Compound  Symmetry  Method  Volume [Å3/atom]  experimental value
FrFeS2  C2/c, No. 15  r2SCAN+rVV10  29.9  -
CaNi5In7  Imm2, No. 44  r²SCAN  17.6  -
Ba2SrWN4  Pmn21  r²SCAN  21.4  -
RhTi6N4  Cmcm, No. 63  r²SCAN  11.2  -
Tl3Bi3PaTe8  R-3m, No. 166  r2SCAN+rVV10  36.6  -
C24H34CoN2O10  P-1  r2SCAN+rVV10  8.4  -
TiMnFeSb  F-43m, No. 216  r²SCAN  15.3  -
ZnAl2  I4/mmm, No. 139  r²SCAN  15.5  -
Au  R-3m, No. 166  r²SCAN  17.5  Au (Fm-3m): volume = 16.88 Å³/atom (293 K, diffraction)
LaNiPdSnAs  P4/nmm  r²SCAN  19.9  -
Mg5NiPt4  P4/mmm, No. 123  r²SCAN  15.1  -
Ir2Ge5  C2/c, No. 15  r²SCAN  16.9  -
FeNi7  Fm-3m  r²SCAN  10.7  -
LaRhAl4Ge2  P4/mmm, No. 123  r²SCAN  18.7  -
Sc5Al2Sn  I4/mcm, No. 140  r²SCAN  22.0  -
SrPdNpS3  P2_1/m, No. 11  r²SCAN  23.6  -
ScHfTe4  P2/m, No. 10  r2SCAN+rVV10  30.4  -
SrPtSeO6  P312, No. 149  r²SCAN  13.3  -
Ca4LaAu5  P4/mmm, No. 123  r²SCAN  24.2  -
Y2Pt3ZnSn4  P-4m2  r²SCAN  21.6  -
Y4AgZn3  P4/mmm, No. 123  r²SCAN  22.9  -
Ag2TeSe3  Cc  r2SCAN+rVV10  22.8  -
RbZnNpTe3  Cmcm, No. 63  r2SCAN+rVV10  35.1  -
Rb4NaH5  R-3m, No. 166  r²SCAN  24.1  -